Simulation summary

According to r2SCAN, LaTaO4 (C2/c) has an ω_max(Γ) of the simulation cell of 802.9 cm-1.
According to r2SCAN, CdMgSSe (P-4m2) has a lowest Γ-point phonon frequency excluding acoustic modes (imaginary reported as negative) of 45.61 cm-1, a relative permittivity εr (electronic contribution, averaged over directions) of 4.865, a mean long-wavelength refractive index of 2.206 and a signed birefringence (nε − nω) of -0.014.
According to PET-MAD-S 1.6 (machine-learned potential), In3AlP2As2 (Pmm2) has a V/N of 25.6 Å³/atom.
According to LDA, Ag4CaBi2 (R-3m) has a V/N of 21.7 Å³/atom.
At the HSE06 level, Sr2MnWO6 (I4/m) (remark: not the ground state; doubtful) shows a hole effective mass (harmonic mean over directions) of 0.763 m_e.
Experimentally, BaZnSi (P63/mmc) has a volume of 26.90 Å³/atom (diffraction). At the r2SCAN level, BaZnSi (P-6m2) shows a V/N of 26.7 Å³/atom.
According to r2SCAN, MgYCuGa (F-43m) has a lowest Γ-point phonon frequency excluding acoustic modes (imaginary reported as negative) of 99.16 cm-1, an electron-phonon coupling parameter of 0.396 and an electron mean free path at 300 K of 8.642 nm.
According to PBEsol, K4Li4Te3Se (Pm) has a bulk modulus B of 23 GPa.